Measurements on RuO2 (P42/mnm) find a volume of 10.46 Å³/atom (diffraction). When RuO2 (space group Pa-3, #205) is calculated with MACE-MPA-0 (machine-learned potential), the V/N is 10.0 Å^3/atom.

We ran r2SCAN meta-GGA on AgRhTe2 (space group R-3m, #166) and found that its density of states within about 0.2 eV of the Fermi energy is 0.135 states/eV per atom, its polycrystalline shear modulus in the Voigt-Reuss-Hill approximation is 15.10 GPa, its aggregate Young's modulus Y (VRH) is 42.10 GPa, its elastic stiffness constant C11 is 90.33 GPa, its elastic stiffness constant C12 is 39.88 GPa and its elastic stiffness constant C13 is 46.21 GPa.

When Pd6Au2Zn3Cd (space group I4mm) is calculated with rev-vdW-DF2, the density of states within about 0.4 eV of the Fermi energy is 0.258 states/eV per atom.

When Ag2CdSiSe2S2 (space group Pc, #7) is calculated with r2SCAN meta-GGA, the m_e* is 0.17 m_0.

When Ba8SbAs3 (space group Amm2, #38) is calculated with SevenNet-l3i5 (machine-learned potential), the formation energy per atom is -0.87 eV atom⁻¹.

We ran PET-OMat-S (machine-learned potential) on BeZnSi2SbP3 (space group P1, #1) and found that its formation energy per atom is -0.20 eV atom⁻¹.

When NaGaIn2Cl6 (space group R-3) is calculated with GGA-PBEsol, the V/N is 25.4 Å^3/atom.

When BSi2As (space group I-42d) (at 1.5 GPa) is calculated with HSE06 hybrid DFT (remark: without LO-TO splitting), the highest phonon wavenumber at q = 0 (without LO–TO splitting) is 783 cm⁻¹.

As measured, MgMoN2 (P63/mmc) has a volume of 9.68 Å³/atom (298 K, diffraction). We ran BEEF-vdW on rocksaline MgMoN2 and found that its V/N is 9.9 Å^3/atom.

When Li3H3I2ClBr3 (space group Cm) (+0.5% biaxial strain in the (001) plane) is calculated with AM05, the V/N is 26.8 Å^3/atom.

We ran SevenNet-l3i5 (machine-learned potential) on LiAlPb2O6 (space group R3) and found that its formation energy per atom is -1.55 eV atom⁻¹.

When Mg3Cd2ZnTe6 (space group P3m1) is calculated with GGA-PBEsol, the bulk modulus B_0 is 39 GPa.

When Co2HfGa (space group P4/mmm, #123) ((001)-plane biaxial strain: +1.5%) is calculated with GGA-PBEsol, the wavenumber of the lowest-lying optical phonon at the Brillouin zone centre (negative if imaginary) is 114.8 cm⁻¹.

We ran HSE06 hybrid DFT on CdHgS2 (space group R3m) (at 3 GPa) and found that its computed band-gap energy is 1.09 eV.

We ran GGA-PBEsol on Mg3HgO4 (space group P3m1, #156) and found that its formation energy per atom is -2.05 eV atom⁻¹.

We ran GGA-PBEsol on LaLuSe2F2 (space group Amm2, #38) and found that its computed band-gap energy is 2.41 eV.

We ran GGA-PBEsol on Y3Ru2In (space group P4/mmm, #123) ((110)-plane biaxial strain: -2%) (remark: without LO-TO splitting) and found that its highest phonon wavenumber at q = 0 (without LO–TO splitting) is 224 cm⁻¹.

When SnMoS4 (space group Cm, #8) ((100)-plane biaxial strain: +3%) is calculated with DFT-LDA, the V/N is 19.7 Å^3/atom.

We ran DFT-LDA on Te4Sb3AsCl4 (space group Cm, #8) ((001)-plane biaxial strain: -3%) and found that its E_strained − E_unstrained is 8.452 meV atom⁻¹ and its mean in-plane stress (negative in compression) is -1.603 GPa.

When unstrained AgGaS2 (I-42d) is measured, the volume is 21.15 Å³/atom (diffraction). When tetragonal AgGaS2 (+1.2% [110] uniaxial strain) is calculated with r2SCAN meta-GGA, the V/N is 21.6 Å^3/atom.

We ran rSCAN on CsKPdBr4 (space group I-4m2, #119) and found that its computed band-gap energy is 1.71 eV.

We ran LDA+U on RbCrF6 (space group R-3, #148) ((0001)-plane biaxial strain: -2.4%) and found that its net magnetic moment μ is 0.12 μB per atom.

We ran MACE-MPA-0 (machine-learned potential) on LaGaAl (space group C2/m, #12) (remark: without LO-TO splitting) and found that its highest phonon wavenumber at q = 0 (without LO–TO splitting) is 266 cm⁻¹.

We ran PBEsol+SOC on Mn2C (space group I4/mcm, #140) and found that its net magnetic moment μ is 0.35 μB per atom.

We ran GGA-PBEsol on Nb2Si3C5 (space group P3m1, #156) (remark: without LO-TO splitting) and found that its highest phonon wavenumber at q = 0 (without LO–TO splitting) is 787 cm⁻¹.

When Lu2ZnIn (space group P4/mmm, #123) is calculated with r2SCAN meta-GGA, the lattice parameter along the a axis is 3.533 Å, the length of lattice vector c is 7.239 Å, the D_calc is 9.746 g cm⁻³, the mean NN distance is 3.045 Å and the mean separation ⟨d⟩ between lutetium and its 14 closest neighbors is 3.290 Å.

When AgGaSe2 (I-42d) is measured, the volume is 24.26 Å³/atom (diffraction). We ran GGA-PBEsol on chalcopyrite AgGaSe2 (space group I-42d, #122) and found that its V/N is 24.3 Å^3/atom.

We ran r2SCAN meta-GGA on Al3NPAs (space group Imm2) (+1% uniaxial strain along [010]) and found that its wavenumber of the lowest-lying optical phonon at the Brillouin zone centre (negative if imaginary) is 113.2 cm⁻¹, its average κ_L at 300 K is 24.07 W/m-K and its direction-averaged lattice contribution to the thermal conductivity at 300 K with every element isotopically pure is 24.07 W/m-K.

When Ba2CaSb2 (space group P-3m1, #164) is calculated with PET-MAD-S 1.6 (machine-learned potential), the elastic stiffness constant C44 is 17.75 GPa, the Hill-averaged Poisson ratio is 0.301, the polycrystalline longitudinal sound velocity is 3.230 km s⁻¹, the transverse wave speed c_T in a polycrystalline solid is 1.722 km s⁻¹ and the Debye temperature derived from elastic moduli is 165.8 K.

When Tl3NbO4 (space group Imm2, #44) is calculated with MACE-MPA-0 (machine-learned potential), the polycrystalline shear modulus in the Voigt-Reuss-Hill approximation is 6.48 GPa, the aggregate Young's modulus Y (VRH) is 17.73 GPa, the Hill-averaged Poisson ratio is 0.368, the polycrystalline longitudinal sound velocity is 2.161 km s⁻¹, the transverse wave speed c_T in a polycrystalline solid is 0.988 km s⁻¹ and the Debye temperature derived from elastic moduli is 114.8 K.

We ran vdW-DF3-opt1 on ZrTiSnSe6 (space group P3m1, #156) and found that its computed band-gap energy is 0.00 eV.

When Cu2InGaS4 (space group I-4, #82) is calculated with HSE06 hybrid DFT, the wavenumber of the lowest-lying optical phonon at the Brillouin zone centre (negative if imaginary) is 74.72 cm⁻¹.